Computed values

At the PET-OMat-S (machine-learned potential) level, CoTa2Zn (space group P4/mmm) (remark: without LO-TO splitting) shows a highest phonon wavenumber at q = 0 (without LO–TO splitting) of 201 cm-1.
According to PET-MAD-S 1.6 (machine-learned potential), ScTa2In4 (space group I4/mmm) (remark: without LO-TO splitting) has a highest phonon wavenumber at q = 0 (without LO–TO splitting) of 202 cm-1.
At the PBEsol level, AgCrTe2 (space group R-3m) (remark: without LO-TO splitting) shows a highest phonon wavenumber at q = 0 (without LO–TO splitting) of 252 cm-1.
According to PBEsol, AlFe2V (space group P4/mmm) (remark: without LO-TO splitting) has a highest phonon wavenumber at q = 0 (without LO–TO splitting) of 418 cm-1.
At the MACE-MPA-0 (machine-learned potential) level, AgCo2Cu4Ti (space group Pmm2) (remark: without LO-TO splitting) shows a highest phonon wavenumber at q = 0 (without LO–TO splitting) of 234 cm-1.
According to PBEsol, scheelite-type KO4Tc (-0.8% biaxial strain in the (001) plane) (remark: without LO-TO splitting) has a highest phonon wavenumber at q = 0 (without LO–TO splitting) of 923 cm-1.
At the PET-OMat-S (machine-learned potential) level, AlFe4Hf3 (space group R-3m) (remark: without LO-TO splitting) shows a highest phonon wavenumber at q = 0 (without LO–TO splitting) of 285 cm-1.
At the PET-OMat-S (machine-learned potential) level, CoMo6Ta2 (space group C2/m) (remark: without LO-TO splitting) shows a highest phonon wavenumber at q = 0 (without LO–TO splitting) of 248 cm-1.
At the rVV10 level, C5H7N11O6 (space group P-1) (at 1 GPa) (remark: without LO-TO splitting) shows a highest phonon wavenumber at q = 0 (without LO–TO splitting) of 3401 cm-1.
According to PET-OMAD-S (machine-learned potential), Ga2MoTa2 (space group P4/mbm) (remark: without LO-TO splitting) has a highest phonon wavenumber at q = 0 (without LO–TO splitting) of 311 cm-1.
At the PBEsol level, chalcopyrite MgSiN2 (space group I-42d) (+2.4% biaxial strain in the (001) plane) (remark: without LO-TO splitting) shows a highest phonon wavenumber at q = 0 (without LO–TO splitting) of 858 cm-1. In the lab, unstrained MgSiN2 (wurtzite-derived orthorhombic, Pna21) shows a highest zone-centre phonon of 1026 cm⁻¹ (powder, Raman).
According to EAM (force field), Ag15Pt (space group P-6m2) (remark: without LO-TO splitting) has a highest phonon wavenumber at q = 0 (without LO–TO splitting) of 181 cm-1.